Computed values

crystal; symmetry; lab value; functional; calculated bandgap energy [eV]
tetragonal RuSrO3; I4/mcm, No. 140; RuSrO3 (Pnma): band gap = 0 eV (a metal, no gap); DFT-PBEsol; 0.00